Na₂SnO₂ [P2₁2₁2₁, orthorhombic] by r2SCAN meta-GGA → formation energy from the elements -1.6 eV atom⁻¹
PdSeS [P2₁2₁2₁, orthorhombic] by optB86b-vdW → formation energy from the elements -0.3 eV atom⁻¹
KSbS2 [Cc] by r2SCAN+rVV10 → ρ 3.36 g/cm3, E_compound − E_competing phases 28 meV atom⁻¹, cohesive energy 3.31 eV atom⁻¹; vs measured: KSbS2 (monoclinic, C2/c): density = 3.26 g/cm³ (X-ray density)
BePdF₆ [P4/n, tetragonal] by r2SCAN+rVV10 → ρ 3.27 g/cm3, E_compound − E_competing phases 95 meV atom⁻¹, cohesive energy 3.80 eV atom⁻¹
Mn₃As₂ [P4₂/mcm, tetragonal] by r2SCAN meta-GGA → maximum atomic magnetic moment μ_max 4.02 Bohr magnetons, magnetization 0.00 T, energy of the lowest non-ferromagnetic order relative to the ferromagnetic state -449 meV per magnetic atom; vs measured: Mn3As2 (C2/m): ordered moment = 4.48 μB (for Mn, give or take 0.13, the largest of four Mn sites, at 3 K, by neutron diffraction, on a powder), saturation moment per atom = 0.1938 μB (magnetometry)
cubic perovskite LaGaO₃ by r2SCAN meta-GGA → calculated band gap 3.9 eV; vs measured: LaGaO3 (Pnma): band gap = 4.4 eV
Ba₂NiTeO₆ [Fm3̄m, cubic] by r2SCAN+U → maximum atomic magnetic moment μ_max 1.73 Bohr magnetons, magnetization 0.00 T, energy of the lowest non-ferromagnetic order relative to the ferromagnetic state -25 meV per magnetic atom
Zr₃I₅Cl [P2₁/m, monoclinic] by r2SCAN+rVV10 → magnetic moment 0.0 μB/atom
Ni3Sn-type ZrNi₃, no spin by r2SCAN meta-GGA → V/N 13 Å³/atom; vs measured: ZrNi3 (P63/mmc): volume = 13.27 Å³/atom (diffraction)
Li₂Mn₃O₂F₄ [P4̄m2, tetragonal] by r2SCAN+U → V/N 12 Å³/atom
Ba₂Cd(BO₃)₂ [R3̄m, rhombohedral] by r2SCAN, harmonic → lowest Γ-point optical phonon frequency (r2SCAN, negative if imaginary) 47 cm^-1, highest Γ-point phonon frequency without LO-TO splitting (r2SCAN) 1217 cm^-1, min. cell-doubling phonon freq. (r2SCAN, imaginary as negative) 39 cm^-1, largest imaginary phonon frequency (r2SCAN, given as negative, 0 if none) 0 cm^-1, highest r2SCAN phonon frequency 1328 cm^-1, r²SCAN mean phonon frequency 428 cm^-1
Li2SeCl6 [P42/mnm] by r2SCAN+rVV10 → magnetic moment 0.0 μB/atom
AgZnF₄ [C2/m, monoclinic] by a learned potential, on a structure that the potential relaxed and DFT didn't → volume of the MLFF-optimized structure without DFT optimization 14.54 Å³/atom, formation energy from a machine-learning potential on its own relaxed structure without DFT relaxation -1.787 eV atom⁻¹, ML-potential decomposition energy (negative if stable, structure relaxed by the potential and not by DFT) 86 meV atom⁻¹
La₂FeReO₈ [I4̄, tetragonal] by r2SCAN+U → V/N 14 Å³/atom
BaU₃Te₅ [Cmcm, orthorhombic] by DFT (PBE) → calculated band gap 0.0 eV
VP2O7 [P-1] by DFT (PBE) → ρ 2.82 g/cm3, E_compound − E_competing phases 65 meV atom⁻¹, cohesive energy 5.56 eV atom⁻¹